Task: estimate the r2SCAN result for Mg2AlB4 in Immm.
Answer: volume 10 Å3/atom

Task: estimate the r2SCAN result for rhombohedral Na1 O2 Tl1 in R-3m.
Answer: volume 13 Å3/atom

Task: estimate the r2SCAN+rVV10 result for tetragonal germanium dioxide in P4_12_12.
Answer: volume 14 Å3/atom
Experimentally, GeO2 (P42/mnm) has a volume of 9.21 Å³/atom (diffraction).

Q: What does PBEsol give for ReSn2P2 in P-6m2?
A: The volume is 21 Å3/atom.

Q: What does r2SCAN give for ZnIn2SnN4 in Pc?
A: The volume is 14 Å3/atom.

Q: What does r2SCAN give for rhombohedral Al1 F3 H3 K2 Li1 in R3m?
A: The volume is 12 Å3/atom.

Q: What does r2SCAN give for orthorhombic Co3 Ga8 Y3 in Immm?
A: The volume is 17 Å3/atom.

Q: What does r2SCAN+rVV10 give for monoclinic magnesium scandium sulfide in C2/m?
A: The volume is 20 Å3/atom.
In the lab, MgSc2S4 (Fd-3m) shows a volume of 21.43 Å³/atom (diffraction).